[DFT (PBEsol)] quartz-type germanium dioxide, (0001) face, 11.3 Å film (remark: doubtful: it includes the strain energy of another functional's geometry): specific surface energy = 1.02 J/m2
[DFT (PBE)] GaAlPSb, slab cut parallel to the (11-20) plane, about 8 Å thick (on the ordered crystal's own axes): ionization potential = 5.06 eV
[PBE0@PBE] GaAl3As3Sb (space group Cm, monoclinic): calculated Eg^dir = 2.363 eV
[DFT (PBE)] KRbAgAlF6 (space group F-43m): relative permittivity εr (electronic contribution, averaged over directions) = 2.272, orientationally averaged refractive index in the long-wavelength limit = 1.507, birefringence n∥ − n⊥ relative to the optic axis = 0.000
[SevenNet-l3i5 (machine-learned potential)] MgZn2S3 (space group P3m1): cell volume per atom = 21.2 A^3/atom
[AM05] HfZrS2Te2, nanosheet: WF = 5.04 eV
[DFT (PBEsol)] Sr2HfTiO6 (space group P4/mmm): formation energy = -3.36 eV/atom
[DFT (PBE)] rutile-type vanadium(II) fluoride: a-axis lattice constant = 4.829 Å, c lattice constant = 3.286 Å; vs experimental value: a = 4.8, c = 3.24 Å (rutile, X-ray diffraction)
[DFT (PBEsol)] Ti2Rh5Cu2Al5 (space group P4mm): a-axis lattice constant = 2.944 Å, c lattice constant = 21.69 Å, density = 7.706 g/cm³, average distance from each atom to its closest neighbor = 2.572 Å, average distance from Ti to its 14 nearest neighbors = 2.818 Å
[PET-OMAD-S (machine-learned potential)] NbWS3Te (space group P3m1, trigonal), neutral tellurium vacancy, under +0.8% of biaxial strain in the (0001) plane (on the ordered crystal's own axes), 24-atom cell, from the pure elements (remark: doubtful: it includes the strain energy of another functional's geometry): formation energy = 2.41 eV
[DFT (PBE)] CoCuAl4 (space group P4/mmm), neutral Co-on-Al antisite, 24-atom cell, from the pure elements: formation energy = 0.20 eV
[HSE06@PBE] ferroelectric orthorhombic hafnium oxide, (100) face, 7.9 Å film: calculated energy gap = 5.91 eV; vs experimental value: bulk HfO2 (phase not stated): band gap 5.8 eV
[DFT-LDA] zinc-blende cadmium telluride (space group F-43m, cubic), zinc substituting for cadmium, 1 in 16: substitution energy = -0.01 eV
[DFT (PBE)] HfPtSSe3 (space group Pm, monoclinic), neutral sulfur antisite on the platinum site, 24-atom cell: calculated widest band gap in the vicinity of the Fermi level = 0.208 eV, calculated energy gap between occupied and unoccupied states = 0.208 eV
[WC] SnGeSi (space group P3m1, trigonal), neutral tin vacancy (next to 4 Ge), 24-atom cell: density of states N(E) averaged over approximately EF ± 0.4 eV = 0.302 states/eV per atom
[SevenNet-0 (machine-learned potential)] alpha-lithium antimonide, cadmium substituting for lithium (9-fold site), 1 in 18: substitution energy = 0.79 eV
[DFT (PBE)] WSSe (space group P3m1, trigonal): mh* (harmonic average over directions) = 1.028 m0
[DFT-LDA] TiSnO4 (space group Cmmm, orthorhombic), (010) face, 6.7 Å film: specific surface energy = 0.82 J/m2
[DFT (PBE)] wurtzite MgTe (space group P63mc), (10-10) surface, 15.8 Å film: ionization potential = 5.80 eV
[DFT (PBE)] MgTiAgTl (space group F-43m, cubic), (110) face, 4.8 Å film: WF = 3.96 eV
[HSEsol] CdZnSSe (space group P3m1, trigonal), nitrogen substituting for sulfur, under -1% of biaxial strain in the (0001) plane (on the ordered crystal's own axes), 1 in 9: calculated widest band gap in the vicinity of the Fermi level = 1.546 eV, calculated energy gap between occupied and unoccupied states = 0.092 eV, net magnetic moment of the simulation cell (spin only) = 1 Bohr magnetons, maximum atom-resolved spin moment = 0.187 Bohr magnetons; vs experimental value: Cd0.5Zn0.5S0.5Se0.5 (wurtzite, P63mc): band gap 2.45 eV (film, 300 K, optical transmission)
[r2SCAN+SOC] TaNbN (space group P3m1, trigonal), bismuth substituting for niobium, 1 in 9: density of states N(E) averaged over approximately EF ± 0.4 eV = 0.459 states/eV per atom
[DFT (PBEsol)] Te8S (space group C2, monoclinic): cell volume per atom = 30.7 A^3/atom
[MACE-MPA-0 (machine-learned potential)] chalcopyrite zinc germanium phosphide: Hill shear modulus = 33.74 GPa, isotropic Young's modulus in the Voigt–Reuss–Hill (VRH) scheme = 88.00 GPa, C11 = 108.8 GPa, C12 = 57.95 GPa, C13 = 60.79 GPa, C33 = 98.15 GPa